Computed values

[rev-vdW-DF2] HfO2 (hafnia) (No. 137): volume = 10.9 Å³/atom [experimental value: HfO2 (P21/c): volume = 11.53 Å³/atom (diffraction)]
[WC] wurtzite lithium fluoride (No. 186), -1% biaxial strain in the (11-20) plane: volume = 10.4 Å³/atom [experimental value: unstrained LiF (Fm-3m): volume = 8.17 Å³/atom (diffraction)]